Simulation summary

ordered TaWSe3.5Te0.5 in #6
functional: OFR2
DOS near EF (about ±0.4 eV): 0.463 states/eV per atom

V4Ru3Co in #123
functional: r2SCAN
DOS near EF (about ±0.4 eV): 0.945 states/eV per atom
electron spin polarization in an energy window around EF: 60.73 %
max. atomic spin moment ms: 1.507 Bohr magnetons

AgGaSn2 in #123, Ge replacing Sn (Ge_Sn), 12.5% Ge
functional: HSE06
remark: doubtful
DOS near EF (about ±0.4 eV): 0.308 states/eV per atom

Pr3Tl in #221
functional: PBEsol
DOS near EF (about ±0.4 eV): 5.435 states/eV per atom
electron spin polarization in an energy window around EF: 80.22 %
max. atomic spin moment ms: 2.362 Bohr magnetons

TiAl2 in I41/amd
functional: mBEEF
DOS near EF (about ±0.4 eV): 0.423 states/eV per atom

CaYIn6 in #123, Hf replacing Y (Hf_Y), 1 in 4
functional: HSE06
DOS near EF (about ±0.4 eV): 0.397 states/eV per atom

Li2RhGa in #216
functional: LAK
DOS near EF (about ±0.4 eV): 0.303 states/eV per atom

Ni3Sn-type Ni3In, Pd replacing Ni (Pd_Ni), 1 in 18
functional: MS1
DOS near EF (about ±0.4 eV): 0.623 states/eV per atom
electron spin polarization in an energy window around EF: -36.76 %
max. atomic spin moment ms: 0.549 Bohr magnetons

Hf2BN in #63, neutral missing Hf atom (V_Hf) (7-fold site), 32-atom cell
functional: r2SCAN
DOS near EF (about ±0.4 eV): 0.272 states/eV per atom

VCoGe in #62
functional: HSE06
DOS near EF (about ±0.4 eV): 0.323 states/eV per atom

TiCu2Al in P63/mmc, neutral Cu vacancy, 32-atom cell
functional: HSE03
DOS near EF (about ±0.4 eV): 0.399 states/eV per atom

Fe2CoPtB2 in #42
functional: r2SCAN
DOS near EF (about ±0.4 eV): 0.541 states/eV per atom
electron spin polarization in an energy window around EF: -55.40 %
max. atomic spin moment ms: 2.620 Bohr magnetons

WAs2 in #12, Ta replacing W (Ta_W), 25% Ta
functional: optB88-vdW
DOS near EF (about ±0.4 eV): 0.462 states/eV per atom

WPt5 in #155, neutral missing W atom (V_W), 24-atom cell
functional: SOGGA
DOS near EF (about ±0.4 eV): 0.897 states/eV per atom

Ba3Sc2BiO9 in #164
functional: WC
DOS near EF (about ±0.4 eV): 0.594 states/eV per atom

ordered Mg0.625Zn0.375 in #193, Au replacing Mg (Au_Mg) (8-fold site), 1 in 20
functional: r2SCAN
DOS near EF (about ±0.4 eV): 0.308 states/eV per atom

Fe2AlB2 in #65
functional: HSE06
DOS near EF (about ±0.4 eV): 0.168 states/eV per atom
electron spin polarization in an energy window around EF: -1.07 %
max. atomic spin moment ms: 1.743 Bohr magnetons
lab value: ordered moment = 1.22 μB (for Fe, 5 K, SQUID saturation magnetization per Fe atom)

Sr3Ir4Sn4 in I-42m, neutral Sr vacancy, 33-atom cell
functional: MS-PBEl
DOS near EF (about ±0.4 eV): 0.513 states/eV per atom

Ca5SbP2 in #69, S replacing P (S_P), 1 in 8
functional: PBEsol
DOS near EF (about ±0.4 eV): 0.303 states/eV per atom

WMoSTe3 in Pm, Cl substituting for Te (site 3 of 6), 1 in 12
functional: rVV10
DOS near EF (about ±0.4 eV): 0.358 states/eV per atom

PtSe2, Cl substituting for Se in a sheet, 7.14% Cl
functional: PBEsol
DOS near EF (about ±0.4 eV): 0.381 states/eV per atom

A15 Nb3Al in #223
functional: r2SCAN
DOS near EF (about ±0.4 eV): 1.203 states/eV per atom

CeNi2Ge2 in I4/mmm, Co substituting for Ni, 25% Co
functional: LDA
DOS near EF (about ±0.4 eV): 2.083 states/eV per atom
electron spin polarization in an energy window around EF: 9.86 %
total magnetization of the cell: 1.474 Bohr magnetons
max. atomic spin moment ms: 0.707 Bohr magnetons

Hf3C2Sb in #194, neutral interstitial Hf (Hf_i), 36-atom cell
functional: PBEsol
DOS near EF (about ±0.4 eV): 0.354 states/eV per atom